Calculations on chalcopyrite copper aluminium disulphide (single point on the r2SCAN geometry) with GLLB-SC yield a calculated least direct gap of 3.82 eV. In experiments on it, the band gap is 3.55 eV (as the free exciton's energy, at 10 or 77 K, by photoluminescence, on a single crystal).